DFT results

formula, space group, case, method, remark, result, experiment
ordered HgCl0.5Br1.5, -, atomically thin sheet, DFT (PBE), doubtful, lattice constant a 4.894 Å; mean distance from the Hg site to its 6 nearest neighbours 3.036 Å, -
MoNb2O8Zr, "Pmm2, orthorhombic", -, MACE-MPA-0 (machine-learned potential), -, volume 11 Å³ per atom, -
Au3InSe2, "Pmmm, orthorhombic", -, PBE+D4, doubtful: it includes the strain energy of another functional's geometry, formation energy 0.3 eV per atom, -
rhombohedral silver bismuth selenide, -, +1.6% biaxial strain in the (10-10) plane, PET-OMat-S (machine-learned potential), -, volume 26 Å³ per atom, unstrained AgBiSe2 (R-3m): volume = 24.77 Å³/atom (diffraction)
Cs2LiAsBr6, P4/mmm, -, DFT (PBEsol), -, density 4.383 g/cm³; mean distance to the nearest neighbour 2.824 Å; lattice constant a 5.311 Å; lattice constant c 11.11 Å; mean distance from the Li site to its 6 nearest neighbours 2.761 Å, -
vacancy-ordered double perovskite cesium tellurium iodide, -, -, PBE0@PBE, -, calculated band gap 2.4 eV, "optical gap = 1.59 eV (approximate, UV-visible diffuse reflectance)"
CuZn7O8, Amm2, -, r2SCAN meta-GGA, -, largest spin moment on one atom 0.641 μB, -
CLi2S3, "C2/m, monoclinic", -, PBE+D4, -, electron effective mass 0.83 electron masses, -
PtW, "P4/nmm, tetragonal", -, DFT-LDA, -, volume 15 Å³ per atom, -
Co12P4Sb3Zn2, "P-6, hexagonal", -, DFT (PBE), -, lattice constant a 9.597 Å; lattice constant c 3.420 Å, -
CaO6SrTi2, "P4/mmm, tetragonal", -, r2SCAN meta-GGA, -, density 4.519 g/cm³; mean distance to the nearest neighbour 2.103 Å; lattice constant a 5.497 Å; lattice constant c 3.884 Å; mean distance from the Sr site to its 12 nearest neighbours 2.756 Å, -
CoFe3Ni8, "Pmmm, orthorhombic", -, DFT (PBE), -, magnetic moment 1.2 μB per atom, -
CdZn3O4, Cm, +1.5% biaxial strain in the (001) plane, SevenNet-l3i5 (machine-learned potential), -, volume 14 Å³ per atom, -
Sc3BN4, Amm2, -, DFT (PBE), -, volume 11 Å³ per atom, -
TiMoN2, P-6m2, +1.2% uniaxial strain along [1-100], DFT (PBE), -, "density of states within about 0.2 eV of the Fermi level 0.619 states/eV per atom; mean Fermi velocity 2.555 10⁵ m/s; energy relative to the unstrained cell 1.750 meV/atom; uniaxial stress, positive in tension 5.007 GPa", -
ZnPtF6, R-3, on the lattice of NiPtF6, HSEsol, -, calculated band gap 4.2 eV, -